{"formula": "L12 Pd3Fe", "sg": "Pm-3m", "case": "(111) surface, 4.4 Å film", "xc": "GGA-PBEsol", "average nearest-neighbor distance [Å]": 2.552, "distance between the top and bottom atomic planes of the slab [Å]": 2.234, "smallest interatomic separation [Å]": 2.552}
{"formula": "CHfN2Ti2", "sg": "I4/mmm, no. 139", "case": "neutral Ti vacancy defect, 30 atoms/cell", "xc": "GGA-PBE", "N(E) within ~0.4 eV of E_F [states/eV per atom]": 0.280}
{"formula": "ordered Sn0.5Si0.5O2", "sg": "Pc, no. 7", "case": "neutral O vacancy defect (site 2 of 4), 24-atom cell, μ_i = μ_i(pure element)", "xc": "r²SCAN", "defect formation energy [eV]": 5.2}
{"formula": "Al5Cd2", "sg": "I4/mmm, no. 139", "case": "(100) slab, 5.9 Å thin film", "xc": "PW91", "remark": "doubtful", "N(E) within ~0.2 eV of E_F [states/eV per atom]": 0.370}
{"formula": "I2LaO2Y", "sg": "Imma, no. 74", "case": "2D sheet, 2 ML", "xc": "LDA", "ionization potential (IP) [eV]": 6.5}
{"formula": "L10 CoNi", "xc": "PET-OMat-S (machine-learned potential)", "average volume per atom [Å^3/atom]": 11}
{"formula": "FeGaMo", "sg": "I4mm, no. 107", "case": "(100) slab, 5.7 Å thin film", "xc": "revPBE", "remark": "doubtful", "N(E) within ~0.2 eV of E_F [states/eV per atom]": 1.189}
{"formula": "beta-MgPd3", "sg": "Pm-3m, no. 221", "case": "neutral Pd-on-Mg antisite defect, 32 atoms/cell", "xc": "GGA-PBE", "remark": "doubtful", "N(E) within ~0.4 eV of E_F [states/eV per atom]": 0.848}
{"formula": "Al4P3As", "sg": "R3m", "case": "(11-20) surface, 5.9 Å film", "xc": "LDA", "ionization potential (IP) [eV]": 5.6}
{"formula": "Al2CoNi", "sg": "P4/mmm, no. 123", "case": "(110) slab, 4.1 Å thin film", "xc": "GGA-PBE", "average nearest-neighbor distance [Å]": 2.479, "distance between the top and bottom atomic planes of the slab [Å]": 2.195, "smallest interatomic separation [Å]": 2.476}
{"formula": "ClCu2N2Sc", "sg": "P-6m2, no. 187", "case": "(11-20) slab, 9.5 Å thin film", "xc": "GGA-PBEsol", "WF [eV]": 4.7}
{"formula": "zinc-blende GaAs", "sg": "F-43m", "lab value": "volume = 22.59 Å³/atom (diffraction)", "xc": "GGA-PBEsol", "average volume per atom [Å^3/atom]": 23}
{"formula": "AlC2V", "sg": "R3m, no. 160", "case": "neutral H interstitial defect, 28-atom cell, μ_i = μ_i(pure element)", "xc": "revPBE", "remark": "doubtful: it includes the strain energy of another functional's geometry", "defect formation energy [eV]": 0.5}
{"formula": "CsF6RbTi", "sg": "P3m1, no. 156", "case": "(11-20) slab, 6.0 Å thin film", "xc": "GGA-PBEsol", "ionization potential (IP) [eV]": 7.6}
{"formula": "Sc2Ta2GaAs", "sg": "F222", "case": "(110) surface, 9.1 Å film", "xc": "GGA-PBE", "surface energy per unit area [J/m²]": 1.6}
{"formula": "Mo2W5", "sg": "I4/mmm, no. 139", "xc": "GGA-PBE", "lattice parameter a [Å]": 3.175, "cell length c [Å]": 22.23}